W4Cr (R-3m, #166), ε_biax = -2% in the (11-20) plane / AM05 / density of states within about 0.2 eV of the Fermi level 0.544 states/eV per atom
NbTa2Si6 (C2/m, #12) / DFT (LDA) / density of states within about 0.2 eV of the Fermi level 0.295 states/eV per atom
Nb2CrSe4 (C2/m, #12), +2% [100] uniaxial strain / DFT (r2SCAN) (remark: doubtful) / density of states within about 0.2 eV of the Fermi level 0.764 states/eV per atom / energy relative to the unstrained cell 3.029 meV/atom / uniaxial stress, positive in tension 2.631 GPa
NiPS3 (C2/m, #12) / vdW-DF-cx (remark: not the ground state) / density of states within about 0.2 eV of the Fermi level 0.664 states/eV per atom / spin polarisation near the Fermi level 6.47 % / largest spin moment on one atom 0.817 μB [experimental value: ordered moment = 1.05 μB (for Ni, by neutron diffraction)]
NbMoSe3Te (P3m1, #156), ε_biax = -1% in the (0001) plane / optB88-vdW / density of states within about 0.2 eV of the Fermi level 0.636 states/eV per atom / energy relative to the unstrained cell 3.015 meV/atom / mean in-plane stress, positive in tension -1.773 GPa
MnZn3 (Pm-3m, #221) / LDA+SOC (remark: not the ground state) / density of states within about 0.2 eV of the Fermi level 0.541 states/eV per atom / mean Fermi velocity 4.071 10⁵ m/s / largest spin moment on one atom 2.297 μB [experimental value: MnZn3 (α): ordered moment = 2.5 μB (for Mn, neutron diffraction)]
NbSe2 (P63/mmc, #194), pressure: 1 GPa / DFT (LDA) / density of states within about 0.2 eV of the Fermi level 0.837 states/eV per atom
Hf3Zr2C5 (C2/m, #12), uniaxially strained by +1.6% along [001], zero transverse strain / WC / density of states within about 0.2 eV of the Fermi level 0.148 states/eV per atom
Li4Cu2GeSb (P-4m2, #115), ε_biax = +1.2% in the (100) plane / DFT-PBE / density of states within about 0.2 eV of the Fermi level 0.215 states/eV per atom / energy relative to the unstrained cell 1.612 meV/atom / mean in-plane stress, positive in tension 1.558 GPa
Fe3MnPtNi (P3m1, #156) / DFT-PBE / density of states within about 0.2 eV of the Fermi level 1.087 states/eV per atom / spin polarisation near the Fermi level 8.70 % / largest spin moment on one atom 2.426 μB
hcp Ag (P63/mmc, #194), starting from hexagonal close packing / SCC-DFTB (tight binding) / density of states within about 0.2 eV of the Fermi level 0.342 states/eV per atom / mean Fermi velocity 11.47 10⁵ m/s / shear modulus (Hill average) 17.85 GPa / Young's modulus (Hill average) 50.73 GPa / energy relative to the fcc structure 2.09 meV/atom / Poisson's ratio (Hill average) 0.421 [experimental value: Ag (Fm-3m): shear modulus = 30 GPa (polycrystal, annealed, commercial purity), Young's modulus = 81 GPa, Poisson's ratio = 0.367 (293 K, isotropic aggregate)]
SbGaNP (Pm), +1.5% uniaxial strain along [001], other dimensions held / PBE+D3(BJ) / density of states within about 0.2 eV of the Fermi level 0.109 states/eV per atom
NbWS3Te (P3m1, #156), ε_biax = -2% in the (0001) plane / DFT (LDA) / density of states within about 0.2 eV of the Fermi level 0.442 states/eV per atom
TaSe2, atomically thin sheet, uniaxial strain of +3% parallel to the shortest primitive vector, no Poisson relaxation / DFT-PBEsol / density of states within about 0.2 eV of the Fermi level 0.786 states/eV per atom / energy relative to the unstrained cell 8.999 meV/atom / uniaxial stress, positive in tension 2.838 N/m
AlBSb2 (R3m, #160), ε_biax = +0.75% in the (0001) plane / DFT (LDA) / density of states within about 0.2 eV of the Fermi level 0.035 states/eV per atom
cubic Laves phase ScAl2, (001) in-plane biaxial strain of +4.5%, no out-of-plane cell relaxation / DFT (LDA) / density of states within about 0.2 eV of the Fermi level 0.645 states/eV per atom / energy relative to the unstrained cell 47.68 meV/atom / mean in-plane stress, positive in tension 8.872 GPa
HfMo3N4 (C2/m, #12), +1.2% [100] uniaxial strain / DFT-PBE / density of states within about 0.2 eV of the Fermi level 0.392 states/eV per atom / energy relative to the unstrained cell 2.703 meV/atom / uniaxial stress, positive in tension 6.864 GPa
VSn2S6, atomically thin sheet / DFT-PBE / density of states within about 0.2 eV of the Fermi level 0.353 states/eV per atom / spin polarisation near the Fermi level 96.67 % / largest spin moment on one atom 1.003 μB
CaF2-type NiSi2, pressure: 4.5 GPa / DFT (r2SCAN) / density of states within about 0.2 eV of the Fermi level 0.266 states/eV per atom / mean Fermi velocity 6.549 10⁵ m/s
ScIrSi3 (I4mm, #107) / DFT-PBEsol / density of states within about 0.2 eV of the Fermi level 0.314 states/eV per atom
cubic Laves phase NbCo2, ε_biax = +2% in the (001) plane / LAK / density of states within about 0.2 eV of the Fermi level 1.490 states/eV per atom
TiVCl6 (P-31m, #162), +1.6% [0001] uniaxial strain / vdW-DF-cx / density of states within about 0.2 eV of the Fermi level 0.641 states/eV per atom / spin polarisation near the Fermi level 67.56 % / largest spin moment on one atom 1.898 μB
Mg2MnZnO4 (P4mm, #99) / DFT-PBEsol (remark: not the ground state) / density of states within about 0.2 eV of the Fermi level 0.070 states/eV per atom / spin polarisation near the Fermi level 25.90 % / largest spin moment on one atom 3.893 μB
LaB6 (Pm-3m) / DFT (r2SCAN) / density of states within about 0.2 eV of the Fermi level 0.126 states/eV per atom